{"compound": "sinoite (disilicon dinitride oxide)", "system": "Va_{Si}⁰ center, 30 atoms/cell", "method": "DFT-PBEsol", "computed largest E_g near the Fermi energy [eV]": 4.200, "computed HOMO-LUMO energy gap ΔE_HL [eV]": 0.124}
{"compound": "K5SnAs3", "space_group": "P21/c", "method": "mBJ", "computed largest E_g near the Fermi energy [eV]": 1.767, "computed HOMO-LUMO energy gap ΔE_HL [eV]": 1.767}
{"compound": "ordered PbSe₀.₅Te₀.₅", "space_group": "R3̄m", "experimental value": "PbSe0.5Te0.5 (alloy, Fm-3m): band gap 0.3 eV (300 K, optical gap)", "method": "BLYP", "computed largest E_g near the Fermi energy [eV]": 0.682, "computed HOMO-LUMO energy gap ΔE_HL [eV]": 0.682}
{"compound": "InAs", "space_group": "P3m1", "system": "N substituting for As, 1 in 18", "experimental value": "undoped InAs (cubic, F-43m): band gap 0.35 eV (293 K)", "method": "DFT-HSE06", "computed largest E_g near the Fermi energy [eV]": 0.270, "computed HOMO-LUMO energy gap ΔE_HL [eV]": 0.270}